Calculated properties

Measurements on Ag (Fm-3m) find a volume of 17.06 Å³/atom (diffraction). EAM (force field) predicts that bcc Ag has an atomic volume of 17 A^3/atom. DFT (r2SCAN) gives In2 Lu1 Mg1 Pd4 (R-3m) (ε_[0001] = -0.75%, uniaxial) an atomic volume of 18 A^3/atom. MN15-L gives MgIrZn2O6 (R3) (at 5 GPa) an electronic DOS in a window of about ±0.2 eV centered on the Fermi energy of 0.600 states/eV per atom. rev-vdW-DF2 gives Cl3 V1 (C2/c) (P = 2 GPa) a largest single-site spin moment (m_max) of 1.858 μ_B. DFT-PBEsol gives F6 Ni1 V1 (R-3) (remark: not the ground state) a net magnetic moment μ of 0.4 Bohr magnetons per atom. AM05 gives Al3 Cu2 Ni1 Sc3 (P-62m) a heat of formation of -0.5 eV/atom. WC gives Nb1 Ni2 Si2 (I4/mmm) a heat of formation of -0.6 eV/atom. PET-OMat-S (machine-learned potential) gives trüstedtite (Ni3Se4) (biaxially strained by +0.5% in the (001) plane) an energy difference ΔE with respect to the unstrained lattice of 0.311 meV/atom and a direction-averaged in-plane stress σip (positive for tension) of 0.559 GPa. DFT (r2SCAN) gives Cd2 Pb1 Se1 Te2 (Cm) a hole effective mass (harmonic mean over directions) of 0.665 m_e. mBEEF predicts that B2 Fe1 Mo2 (P4/mbm) (+2.4% (110) biaxial strain, out-of-plane dimension fixed) has a reflectivity at 589 nm of 56.62 %, a n(589 nm) of 3.434, an absorption index k at 589 nm of 3.465, a n(193 nm) of 1.690 and an absorption index k at 193 nm of 2.548. PET-OMat-S+D3(BJ) (machine-learned potential) gives CaWO4 (I41/a) (+2.25% shear strain between [110] and [001]) an energy difference ΔE with respect to the unstrained lattice of 0.488 meV/atom and a shear stress τ of 0.528 GPa. MACE-MPA-0 (machine-learned potential) gives Bi1 Sc1 Zr1 (I4/mmm) a C44 of 23.69 GPa, a Poisson's ratio (Voigt–Reuss–Hill average) of 0.324, a polycrystalline P-wave velocity of 3.777 km s⁻¹, a transverse sound velocity vt of the polycrystalline aggregate of 1.928 km s⁻¹ and a Debye temperature from elastic wave velocities of 221.6 K. PET-OMAD-S (machine-learned potential) gives C2 Nb1 Ta1 (Cm) an atomic volume of 11 A^3/atom. optPBE-vdW gives Hf2RuAl3 (P63/mmc) an atomic volume of 17 A^3/atom. In the lab, Al1 Ga2 N3 (alloy, P63mc) shows a band gap of 4.09 eV (film, photoluminescence peak). evGW0@r2SCAN predicts that Al1 Ga2 N3 (P3m1) has a computed Eg (direct) of 4.201 eV. PET-OMAD-S+D3(BJ) (machine-learned potential) predicts that C29H23OP (Cc) (at 2 GPa) (remark: without LO-TO splitting) has a highest phonon wavenumber at q = 0 (without LO–TO splitting) of 3170 cm^-1. BEEF-vdW predicts that CrAu5 (C2/m) (+1% uniaxial strain along [001]) has a net magnetic moment μ of 0.0 Bohr magnetons per atom. PBEsol+SOC gives Pd3 Si4 Y2 Zn1 (P-4m2) (biaxially strained by +2% in the (001) plane) a computed band-gap energy of 0.0 eV. DFT (r2SCAN) gives Cu1 S1 Sb1 (Pmn21) (at the lattice parameters of CuSbSe) an electronic DOS in a window of about ±0.2 eV centered on the Fermi energy of 0.344 states/eV per atom. DFT-PBEsol predicts that Ge2 W1 (I4/mmm) (biaxially strained by +1.2% in the (110) plane) has an electronic DOS in a window of about ±0.2 eV centered on the Fermi energy of 0.306 states/eV per atom, a Fermi velocity averaged over the Fermi surface of 4.643 10⁵ m/s, an energy difference ΔE with respect to the unstrained lattice of 6.051 meV/atom and a direction-averaged in-plane stress σip (positive for tension) of 5.314 GPa. mBEEF gives Co2 Ga2 Yb1 (I4/mmm) (biaxially strained by -3% in the (001) plane) an electronic DOS in a window of about ±0.2 eV centered on the Fermi energy of 0.624 states/eV per atom, an energy difference ΔE with respect to the unstrained lattice of 12.68 meV/atom and a direction-averaged in-plane stress σip (positive for tension) of -1.404 GPa. DFT-PBEsol gives Cu1 In1 Pd1 Ti1 (F-43m) (remark: without LO-TO splitting) a highest phonon wavenumber at q = 0 (without LO–TO splitting) of 203 cm^-1. DFT (r2SCAN) predicts that Cs2 Cu1 F6 Tl1 (Fm-3m) has a mass per unit volume of 5.816 g/cm3, a ⟨dNN⟩ of 2.249 angstrom, an a of 9.044 angstrom and a mean Cs-site bond distance (CN = 12) of 3.215 angstrom. DFT-PBEsol gives Ca2 Cu1 O4 Sr1 (Cmmm) a heat of formation of -2.1 eV/atom.